According to r2SCAN, LaHf<sub>3</sub>N<sub>4</sub> [P6<sub>3</sub>/mmc, No. 194] has a volume of 13 Å³ per atom.
According to r2SCAN, Ba2YCu4O8 [Cmmm] has a volume of 13 Å³ per atom. When Ba2YCu4O8 (Cmmm) is measured, the volume is 13.49 Å³/atom (295 K, diffraction).
At the r2SCAN level, CoPtGe2 [Pmn21] shows a volume of 15 Å³ per atom.
According to r2SCAN+rVV10, K<sub>2</sub>Ba<sub>5</sub>Mg<sub>4</sub>Mn<sub>8</sub>As<sub>12</sub> [I4/mmm, No. 139] has a volume of 24 Å³ per atom.